{"formula": "rhombohedral indium aluminum phosphide InAl6P7", "sg": "#160", "case": "[11-20] axis strained uniaxially by +2%", "xc": "TPSSh", "computed Eg (direct) [eV]": 2.670}
{"formula": "orthorhombic C5H6IN3O2", "sg": "#19", "case": "P = 2 GPa", "experimental value": "C5H6IN3O2 (P212121) at ambient pressure: optical gap = 2.53 eV (UV-Vis transmission cutoff)", "xc": "HSE06+D3(BJ)", "computed Eg (direct) [eV]": 2.586}
{"formula": "B6NP5", "sg": "Pmm2", "case": "+1.5% biaxial strain in the (001) plane", "xc": "HSE06", "computed Eg (direct) [eV]": 1.668, "median optical excitation energy [eV]": 7.452, "strain energy [meV/atom]": 6.176, "average in-plane normal stress (+ tensile, − compressive) [GPa]": 6.270}
{"formula": "orthorhombic CBr4", "sg": "#43", "xc": "DD-PBE0", "computed Eg (direct) [eV]": 5.221}
{"formula": "RbKCdO2", "sg": "I4mm", "case": "-1.5% biaxial strain in the (001) plane", "xc": "HSE06", "computed Eg (direct) [eV]": 2.990, "median optical excitation energy [eV]": 7.941, "strain energy [meV/atom]": 1.570, "average in-plane normal stress (+ tensile, − compressive) [GPa]": -0.617}
{"formula": "monoclinic Mg2BaSi2O7", "sg": "#15", "case": "[100] axis strained uniaxially by +2%", "xc": "GW (G0W0 from r²SCAN)", "computed Eg (direct) [eV]": 7.295}
{"formula": "tetragonal NbRb2O3F", "sg": "#107", "xc": "DSH", "computed Eg (direct) [eV]": 5.526}
{"formula": "rhombohedral VAu3SSe3", "sg": "#160", "xc": "HSE12s", "computed Eg (direct) [eV]": 1.639, "directional harmonic mean hole mass ⟨1/mh*⟩⁻¹ [m_e]": 0.421, "modulus of rigidity (Hill average) [GPa]": 15.46, "Hill-averaged Young's modulus [GPa]": 40.04, "elastic tensor component C11 [GPa]": 50.86, "elastic tensor component C12 [GPa]": 20.91}
{"formula": "InAl5SbAs5", "sg": "P3m1", "xc": "rMGGAC", "computed Eg (direct) [eV]": 1.688}
{"formula": "Ba6SiGeO2", "sg": "I-42m", "case": "+3% uniaxial strain along [110]", "xc": "HSE06", "computed Eg (direct) [eV]": 0.289}
{"formula": "monoclinic C12H4Cl4S4", "sg": "#14", "case": "P = 2 GPa", "xc": "HSE06+D3(BJ)", "computed Eg (direct) [eV]": 3.235, "directional harmonic mean hole mass ⟨1/mh*⟩⁻¹ [m_e]": 4.032}
{"formula": "rhombohedral As2S2Se", "sg": "#166", "xc": "HSEsol", "computed Eg (direct) [eV]": 1.268, "directional harmonic mean hole mass ⟨1/mh*⟩⁻¹ [m_e]": 0.436}
{"formula": "monoclinic C6H4BrNO", "sg": "#4", "case": "P = 2 GPa", "xc": "B3LYP", "computed Eg (direct) [eV]": 2.900}
{"formula": "W2RuCo2Si4", "sg": "P3m1", "xc": "HSE03+SOC", "computed Eg (direct) [eV]": 1.030}
{"formula": "SiC", "sg": "P3m1", "case": "-2% uniaxial strain along [1-100]", "experimental value": "unstrained SiC (cubic, F-43m): smallest direct gap = 6.0 eV (300 K)", "xc": "PBEsol", "computed Eg (direct) [eV]": 2.684}
{"formula": "trigonal lead yttrium molybdenum oxide Pb3Y2MoO9", "sg": "#164", "xc": "PBEsol", "computed Eg (direct) [eV]": 2.113}